| compound | symmetry | system | method | calculated E_g (direct) [eV] | observed |
|---|---|---|---|---|---|
| SnSc₂Se₄ | - | isolated sheet | r2SCAN+rVV10 | 1.033 | - |
| GaAlSb₂ | P3m1 | - | LDA | 0.167 | - |
| monoclinic hafnium oxide | P2₁/c | +3% biaxial strain in the (100) plane, other dimensions held | HSE06@PBE | 5.946 | unstrained HfO2 (monoclinic, P21/c): smallest direct gap = 5.61 eV (powder, 300 K, diffuse reflectance) |
| δ-gallium selenide | P6₃mc | - | HSE06@PBE | 1.547 | GaSe (P63mc): band gap = 2.3 eV (film, 3 layers, 77 K, scanning tunnelling spectroscopy) |
| InF3 | R-3c | at 4 GPa | PBE0@PBE | 7.259 | InF3 (R-3c) at ambient pressure: band gap = 8.2 eV |
| strontium titanate (SrTiO₃) | P4mm | - | revPBE | 2.422 | SrTiO3 (cubic perovskite, Pm-3m): smallest direct gap = 3.75 eV |
| W₃MoSe₄Te₄ | Pmm2 | -1% uniaxial strain along [001] | r²SCAN | 0.989 | - |
| B2O3 | R-3c | - | LDA | 4.780 | - |